Simulation summary

[LDA] rock-salt ScN (Fm3̄m), [111] axis strained uniaxially by +3%: volume per atom = 11.1 Å³/atom; vs observed: unstrained ScN (Fm-3m): volume 10.94 Å³/atom (diffraction)
[r2SCAN] orthorhombic Sc₂PdAuAg₂ (Amm2): volume per atom = 18.0 Å³/atom
[LDA] Mg2AgAlS4 (I-42m): volume per atom = 21.3 Å³/atom
[HSE06] tetragonal MnGaGe (P4/nmm), (100)-plane biaxial strain: -3.6% (remark: doubtful): volume per atom = 16.4 Å³/atom
[PET-OMat-S (machine-learned potential)] Pt6SnSb (Fm-3m): volume per atom = 16.9 Å³/atom
[PET-MAD-S 1.6 (machine-learned potential)] orthorhombic Sn₅Ge₂Si₃ (Imm2): volume per atom = 27.8 Å³/atom
[r2SCAN] hexagonal AgCuAl₂O₄ (P6̄m2), (0001)-plane biaxial strain: -1%: volume per atom = 10.3 Å³/atom
[r2SCAN] tetragonal Li₂ZnSiSe₄ (I4̄): volume per atom = 22.7 Å³/atom